Calculated properties

formula & symmetry & system & method & remark & result & lab value \\
\hline
NbV5C3 & P31m & - & SCAN+rVV10 & - & formation enthalpy -0.55 eV per atom & - \\
Ag3Mn3VSe8 & R-3m & - & PBEsol & - & a 7.234 Å; unit-cell parameter c 19.65 Å; mass density 6.552 g cm⁻³; average nearest-neighbor distance 2.578 Å & - \\
InCd$_{2}$NaS$_{4}$ & I$\bar{4}$2m, #121 & - & PBEsol & without LO-TO splitting & ω$_{max}$(Γ) 311 cm^-1 & - \\
Ga$_{2}$Co$_{21}$B$_{6}$ & Fm$\bar{3}$m, #225 & - & BEEF-vdW & - & electronic DOS in a window of about ±0.4 eV centered on the Fermi energy 1.127 states/eV per atom; spin polarization near the Fermi level -52.19 %; maximum local spin moment 1.739 Bohr magnetons & - \\
Sc7Ge2Te2 & Imm2 & +1.5% uniaxial strain along [001] & PBEsol & - & calculated electronic band gap 0.00 eV & - \\
ZnMnF$_{4}$ & P$\bar{1}$, #2 & - & r2SCAN & not the ground state & electron effective mass 0.47 m_e & - \\
Pd$_{2}$Cs$_{4}$Te$_{3}$Se & C2/m, #12 & Cm order with 0% unlike pairs & Hartree-Fock & doubtful: it includes the strain energy of another functional's geometry & energy relative to the ordered Pm structure 3.529 meV/atom & - \\
Zn$_{17}$Y$_{2}$ & R$\bar{3}$m, #166 & +2.4% biaxial strain in the (0001) plane, other dimensions held & LDA & - & electronic DOS in a window of about ±0.4 eV centered on the Fermi energy 0.227 states/eV per atom; E$_{strained}$ − E$_{unstrained}$ 14.65 meV/atom; direction-averaged in-plane stress σ$_{ip}$ (positive for tension) 6.663 GPa & - \\
C$_{16}$H$_{12}$N$_{2}$O$_{8}$PtS$_{4}$ & P$\bar{1}$, #2 & at 4 GPa & r2SCAN+D3(BJ) & without LO-TO splitting & ω$_{max}$(Γ) 3272 cm^-1 & - \\
AlPd$_{3}$AgNi & P$\bar{6}$m2, #187 & - & PBEsol & - & calculated electronic band gap 0.00 eV & - \\
LaLuGeN2O2 & P3m1 & - & HSE06 & - & calculated minimum direct energy gap 2.674 eV; directionally averaged hole effective mass (harmonic mean) 1.783 m_e & - \\
HgPbSSe & P2/m, #10 & - & rSCAN & doubtful: it includes the strain energy of another functional's geometry & formation enthalpy -0.37 eV per atom & - \\
Mn$_{3}$TaZr$_{2}$ & P4/mmm, #123 & - & MACE-MPA-0 (machine-learned potential) & - & volume per atom 15.7 Å³ per atom & - \\
InGaAlAs3 & P3m1 & - & PBEsol & doubtful: the gap is so narrow that the bands may be crossed or inverted & calculated electronic band gap 0.10 eV & - \\
Au$_{2}$GdSi$_{2}$ & P4/nmm, #129 & - & PBEsol+U & - & electronic DOS in a window of about ±0.2 eV centered on the Fermi energy 0.286 states/eV per atom; spin polarization near the Fermi level -0.45 %; maximum local spin moment 6.919 Bohr magnetons & - \\
MgSrBa$_{2}$S$_{4}$ & P2/m, #10 & - & r2SCAN & - & electron effective mass 0.46 m_e & - \\
ordered CdSe$_{0.5}$Te$_{0.5}$ & P3m1, #156 & - & HSE06 & - & volume per atom 32.1 Å³ per atom & - \\
TiCrN$_{2}$ & Cm, #8 & - & OFR2 & doubtful: it includes the strain energy of another functional's geometry & formation enthalpy -1.27 eV per atom & - \\
AlGa$_{2}$N$_{2}$P & P3m1, #156 & - & HSE06 & - & electronic DOS in a window of about ±0.2 eV centered on the Fermi energy 0.033 states/eV per atom & - \\
ZrBi$_{2}$Ag$_{2}$O$_{4}$Se$_{2}$ & I4/mmm, #139 & +0.75% biaxial strain in the (001) plane & HSE06 & - & calculated minimum direct energy gap 1.812 eV; median optical transition energy 4.999 eV & - \\
Sn$_{3}$InAu$_{3}$ & R$\bar{3}$, #148 & - & PBEsol & - & calculated electronic band gap 0.00 eV & - \\
SiO$_{2}$ & C2/m, #12 & - & PBEsol & - & electron effective mass 0.43 m_e & SiO2 (amorphous): electron mass = 0.5 m_e (film, tunnelling effective mass, thermally grown thin oxide, Fowler-Nordheim tunnelling) \\
GeSb$_{2}$Te$_{4}$ & R$\bar{3}$m, #166 & +3% biaxial strain in the (0001) plane & PBEsol & - & electronic DOS in a window of about ±0.2 eV centered on the Fermi energy 0.459 states/eV per atom; direction-averaged in-plane stress σ$_{ip}$ (positive for tension) 1.094 GPa & - \\
Co8Mn3AlGa4 & Pm-3m & - & WC & - & electronic DOS in a window of about ±0.4 eV centered on the Fermi energy 0.687 states/eV per atom; spin polarization near the Fermi level 55.35 %; maximum local spin moment 2.634 Bohr magnetons & - \\
Ni$_{4}$Co & I4/m, #87 & - & HSE06 & doubtful: it includes the strain energy of another functional's geometry & formation enthalpy -0.09 eV per atom & - \\
InS & I4/mmm, #139 & at 1.5 GPa & PET-OMat-S (machine-learned potential) & - & volume per atom 22.3 Å³ per atom & InS (Pnnm) at ambient pressure: volume = 23.29 Å³/atom (diffraction) \\
Al$_{4}$RhRu & Cmmm, #65 & - & PET-OMat-S (machine-learned potential) & without LO-TO splitting & ω$_{max}$(Γ) 406 cm^-1 & - \\
BiSnCu & R$\bar{3}$m, #166 & at 6 GPa & HISS & doubtful & electronic DOS in a window of about ±0.2 eV centered on the Fermi energy 0.283 states/eV per atom & - \\
In$_{2}$Ge$_{2}$O$_{7}$ & Fd$\bar{3}$m, #227 & +2.4% uniaxial strain along [110], other dimensions held & HSE06 & - & calculated electronic band gap 2.89 eV & unstrained In2Ge2O7 (C2/m): band gap = 4.43 eV \\
Se2S & P21 & at 2 GPa & r2SCAN+D3(BJ) & - & electron effective mass 0.35 m_e & - \\
ZrO$_{2}$ & P3$_{1}$21, #152 & - & PET-OMat-S (machine-learned potential) & - & volume per atom 25.7 Å³ per atom & ZrO2 (P21/c): volume = 11.88 Å³/atom (diffraction) \\
Sc2In2C & R-3m & - & PBEsol & - & lowest optical phonon frequency at Γ (imaginary shown as negative) 40.07 cm^-1 & - \\